According to r2SCAN+rVV10, In2SnTe3 [P3m1, #156] has a mean atomic volume of 35.2 Å³ per atom. At the DFT (r2SCAN) level, Zn2Pt2SnO8 [Pm, #6] shows a mean atomic volume of 11.3 Å³ per atom. According to r2SCAN+rVV10, MoTeO2F6 [Cm] has a mean atomic volume of 15.1 Å³ per atom. At the r2SCAN+rVV10 level, HgGa2Ge2Si4Se2 [P-3m1] shows a mean atomic volume of 23.5 Å³ per atom. According to r2SCAN+U, K4Cu3O2(BO3) [P21/m, #11] has a mean atomic volume of 18.1 Å³ per atom. According to DFT (r2SCAN), InNb2O6 [P42/mnm, #136] has a mean atomic volume of 12.1 Å³ per atom. At the DFT (r2SCAN) level, VB [I41/amd, #141] shows a mean atomic volume of 9.0 Å³ per atom. Experimentally, VB (Cmcm) has a volume of 9.16 Å³/atom (295 K, diffraction). According to DFT (r2SCAN), Ta2Mo3 [I4/mmm] has a mean atomic volume of 16.4 Å³ per atom. According to DFT (PBEsol), Hf4Ta5C6 [Cm, #8] has a mean atomic volume of 13.3 Å³ per atom. According to DFT (r2SCAN), Rb6Si8O19 [C2, #5] has a mean atomic volume of 20.5 Å³ per atom. At the DFT (r2SCAN) level, Zn3Al [Pm-3m, #221] shows a mean atomic volume of 14.8 Å³ per atom. At the r2SCAN+rVV10 level, ZnGe4P2 [I41/amd] shows a mean atomic volume of 21.0 Å³ per atom.